First-principles data

Within SevenNet-0 (machine-learned potential), Ni<sub>3</sub>AgAl<sub>4</sub> (R3m, No. 160) is found to have a V/N of 14.6 Å³/atom. TiVN (P4/nmm, No. 129) was studied in BEEF-vdW, where its V/N equals 11.2 Å³/atom. Within LDA+U, Mg<sub>2</sub>NiPdO<sub>6</sub> (R3, No. 146) is found to have a V/N of 9.7 Å³/atom. YAgSn<sub>2</sub>S<sub>4</sub> (P2/m, No. 10) was studied in r²SCAN, where its V/N equals 23.1 Å³/atom. Within SevenNet-l3i5 (machine-learned potential), Mn<sub>8</sub>Ge (I4/mmm, No. 139) is found to have a V/N of 11.1 Å³/atom. MgHfNiZn (F-43m, No. 216) was studied in GGA-PBEsol, where its V/N equals 15.5 Å³/atom. Y6Ru5Ag (Immm) was studied in GGA-PBEsol, where its V/N equals 19.5 Å³/atom. Within ωB97X, stannite Ag<sub>2</sub>ZnSnS<sub>4</sub> is found to have a V/N of 23.5 Å³/atom. Ca3RhCu (Pmmn) was studied in r2SCAN+SOC, where its V/N equals 25.4 Å³/atom. Within MACE-MPA-0 (machine-learned potential), MnNi<sub>3</sub>Se<sub>4</sub> (P-43m, No. 215) is found to have a V/N of 19.4 Å³/atom. W<sub>4</sub>AlSe<sub>8</sub> (F-43m, No. 216) was studied in GGA-PBEsol, where its V/N equals 19.9 Å³/atom. Ba2Mg2Au2Si3Ge (C2) was studied in GGA-PBEsol (remark: doubtful: it relaxed to a cell whose proportions differ from the given one's by over 8%), where its V/N equals 21.8 Å³/atom. Within GGA-PBEsol, V3Ru2Fe2 (R-3m) is found to have a V/N of 12.3 Å³/atom. Co<sub>2</sub>FeIn (Immm, No. 71) was studied in MACE-MPA-0 (machine-learned potential), where its V/N equals 13.4 Å³/atom. Experimentally, Co2FeIn (Fm-3m) has a volume of 11.67 Å³/atom (diffraction). Bi<sub>2</sub>Sb<sub>4</sub>Se<sub>3</sub>Te<sub>6</sub> (Cm, No. 8) was studied in r2SCAN+D3(BJ), where its V/N equals 31.6 Å³/atom. Within r2SCAN+D3(BJ), IrCu<sub>3</sub> (P6<sub>3</sub>/mmc, No. 194) is found to have a V/N of 12.0 Å³/atom.